Calculated properties

PBE predicts that Mg₃PbS₄ in Pm-3m has a density of states within about 0.2 eV of the Fermi level of 0.021 states/eV per atom.
PBE gives ordered Cd₀.₅Hg₀.₅Se in P-4m2 (remark: doubtful) an elastic constant C44 of 19.76 GPa, a Poisson's ratio (Hill average) of 0.363, a longitudinal speed of sound in a polycrystal of 3.082 km/s, a transverse speed of sound in a polycrystal of 1.429 km/s and an elastic Debye temperature of 153.6 K.
RPBE predicts that Zr₂PtAg in P4/mmm has a density of states within about 0.2 eV of the Fermi level of 1.073 states/eV per atom and a mean Fermi velocity of 3.534 10⁵ m/s.
GFN1-xTB (tight binding) gives Pb₆SSe₃Te₂ in Pm (-1.5% uniaxial strain along [001]) a volume of 26.9 Å³/atom.
PBE predicts that FePd in Pm-3m (remark: not the ground state; without LO-TO splitting) has a top optical phonon of 170 cm-1.
r²SCAN predicts that CsAs₄F₁₃ in I-4 has a volume of 16.9 Å³/atom. Experimentally, it has a volume of 17.10 Å³/atom (200 K, diffraction).
PBE+D3 predicts that Au3As in Pm-3m (remark: doubtful) has a mean Fermi velocity of 8.964 10⁵ m/s.
PBEsol gives CaSnMoO₆ in P312 a mean electron mass of 0.76 m_e.
PBEsol gives ordered Ta₀.₅Nb₀.₅P in Pmm2 (+2% uniaxial strain along [010]) an energy relative to the unstrained cell of 5.012 meV/atom and a uniaxial stress, positive in tension of 5.209 GPa.
PET-OMat-S (machine-learned potential) gives zinc-blende ZnS in F-43m (+1% biaxial strain in the (111) plane, other dimensions held) an energy relative to the unstrained cell of 2.158 meV/atom and a mean in-plane stress, positive in tension of 1.648 GPa.
revTPSS predicts that Pt₂Bi₃Sb in P2₁ (remark: doubtful: it includes the strain energy of another functional's geometry) has an energy of formation of -0.27 eV/atom.
SCAN predicts that Pt₄Pd in R-3m (-0.8% biaxial strain in the (0001) plane) has a computed band gap of 0.00 eV.